Computed values

According to SevenNet-0 (machine-learned potential), CLuRu₃ (Pm3̄m) (under biaxial strain of -2.4% in the (110) plane) has a volume of 13.9 Å³ per atom.

At the GGA-PBEsol level, Ge₂O₆SnTi (P4mm) shows a volume of 12.8 Å³ per atom.

At the GGA-PBE level, CdHfCl6 (R-3m) shows a calculated electronic band gap of 3.77 eV.

At the r²SCAN level, ordered Hf₀.₇₅Zr₀.₂₅O₂ (P4̄m2) (using the Hf₃TiO₈ cell parameters) shows a mean NN distance of 2.047 Å and an average Zr-site bond length (4 nearest neighbors) of 2.057 Å.

At the GGA-PBE level, wurtzite indium(III) nitride shows a C44 of 43.61 GPa, a ν (Hill average) of 0.311, an estimated Vickers hardness (empirical correlation) of 7.274 GPa, a longitudinal sound speed in the polycrystalline material of 5.201 km/s, a polycrystalline transverse sound velocity of 2.723 km/s and a Θ_D (elastic) of 356.5 K. In the lab, it shows a Vickers hardness of 11.2 GPa and a Debye temperature of 660 K (wurtzite, calorimetric, calorimetry). In the lab, InN (P63mc) shows a C44 of 55 GPa (film, grazing-incidence inelastic x-ray scattering).

At the GGA-PBEsol level, MnNiB2P2 (Pm) (-1.2% biaxial strain in the (010) plane) shows a total magnetic moment per atom of 0.31 μ_B/atom.

At the r2SCAN+rVV10 level, WV3SeTe7 (Pm) (-0.5% biaxial strain in the (001) plane) shows a distance from Te to its farthest first-shell neighbor of 2.824 Å and a strain along the (001) plane normal of 0.354 %.

At the GGA-PBEsol level, Co₄FePt₃ (I4/mmm) shows a total magnetic moment per atom of 1.36 μ_B/atom.